Computed values

According to r²SCAN, Ge7Si5 (C2) (remark: without LO-TO splitting) has an ω_max(Γ) of 467 cm⁻¹.
At the GGA-PBEsol level, NaBaBi (P-62m, hexagonal) (+2.25% biaxial strain parallel to (0001), zero out-of-plane strain) shows an average nearest-neighbour interatomic distance of 3.438 Å, a minimum first-shell coordination distance d_min of Bi of 3.313 Å and a maximum first-shell bond length around bismuth of 3.666 Å.
At the HSE06@PBE level, MgCdZnS3 (P3m1, trigonal) shows a theoretical lowest direct band-gap energy E_dir of 2.352 eV.
According to PET-OMat-S (machine-learned potential), Sr2CuWO6 (I4/m) has a mean atomic volume of 13 Å3/atom. Measurements on it find a volume of 12.40 Å³/atom (diffraction).
According to r²SCAN, Pb2HgS2Te (P3m1, trigonal) (remark: doubtful: so small a gap may close between the k-points) has a theoretical E_gap of 0.1 eV.
At the r²SCAN level, Sn2Si3 (Imm2) (+2.25% shear strain between [100] and [001]) shows a D(E) averaged from about 0.2 eV below to about 0.2 eV above E_F of 0.050 states/eV per atom.
According to MACE-MPA-0 (machine-learned potential), IrNi3Si4 (Pm, monoclinic) (remark: without LO-TO splitting) has an ω_max(Γ) of 393 cm⁻¹.
According to MEAM (force field), Fe4Mn (I4/mmm, tetragonal) has a minimum optical phonon frequency ω_min at the Γ point (imaginary modes negative) of 162.3 cm⁻¹.